Calculated properties

Within r²SCAN, selenium replacing chlorine in ordered InCl0.25I0.75 (Cmmm) (1 in 4) is found to have a lattice constant a of 9.476 Å, a lattice constant b of 13.62 Å, a lattice constant c of 4.829 Å, a mean distance from the doped site to its 6 nearest neighbours of 3.066 Å and a change in volume per atom of -2.340 %.
In the lab, undoped V2O5 (orthorhombic layered (Pmmn)) shows an optical gap of 2.38 eV (optical reflectance). A neutral H interstitial in V2O5 (Fdd2) (28-atom cell) was studied in HSE (remark: doubtful: it relaxed to a cell whose proportions differ from the given one's by over 8%), where its calculated widest gap near the Fermi level equals 2.306 eV, its calculated gap between filled and empty levels equals 2.306 eV, its net spin moment of the cell equals 1 μB and its largest spin moment on one atom equals 0.772 μB.
Within LDA, the (110) Ag7Cu3 surface (P4mm) (8.0 Å film) is found to have a work function of 4.77 eV.
Iodine replacing bromine in CsBrF6 (R-3m) (1 in 4) was studied in HSE (remark: doubtful: it includes the strain energy of another functional's geometry), where its substitution energy equals -3.83 eV.
Within HSEsol, Ba4GeTeIBr (P2/m) (remark: doubtful: it includes the strain energy of another functional's geometry) is found to have an energy of mixing from Ba4GeTeI2 and Ba4GeTeBr2 in the P2/m structure of -7.381 meV/atom.
BaPtGaSn2 (I4mm) was studied in rSCAN, where its density of states within about 0.4 eV of the Fermi level equals 0.354 states/eV per atom.
Within HSE, ordered Cd0.75Hg0.25Te (Pmm2) is found to have a lattice constant a of 4.648 Å, a lattice constant b of 9.288 Å and a lattice constant c of 6.554 Å.
Oxygen replacing sulfur in Cd3SSeTe (P6_3mc) (1 in 6) was studied in HSE (remark: doubtful), where its calculated widest gap near the Fermi level equals 0.576 eV.
A thin film exposing the (11-20) face of MgCN2 (about 8 Å thick, with Ba for the outermost Mg) was studied in HISS+SOC, where its calculated band gap equals 2.90 eV.
Within HSE, the (010) Mg2ZrIr3 surface (Cmmm) (20.1 Å film) is found to have a density of states within about 0.2 eV of the Fermi level of 0.297 states/eV per atom.
A neutral missing antimony atom in InAl4P4Sb (R3m) (40-atom cell) was studied in r²SCAN, where its mean outward shift of the defect site's first shell of neighbours equals -0.260 Å and its largest shift of a host atom equals 0.284 Å.
Within r2SCAN-L, a neutral missing germanium atom (site 11 of 11) in ordered Sn0.0625Ge0.6875Si0.25 (P1) (32-atom cell, from the pure elements) (remark: doubtful: it includes the strain energy of another functional's geometry) is found to have a formation energy of 2.67 eV.
V3S4 (C2/m) was studied in GGA-PBEsol, where its magnetic moment equals 0.26 μB per atom.
Within HSE06+D3(BJ), a two-dimensional crystal of Nb3TeCl7 (P-3m1) (1 layer) (remark: doubtful) is found to have an electron affinity of 4.38 eV.
A thin film exposing the (001) face of RbAgS3 (about 10 Å thick (on the ordered crystal's own axes), with Se for the outermost S) was studied in HSE, where its calculated smallest direct gap equals 2.334 eV.
the (101) WRh3Al2 surface (P4/mmm) (11.0 Å film) was studied in r2SCAN+SOC, where its work function equals 3.99 eV.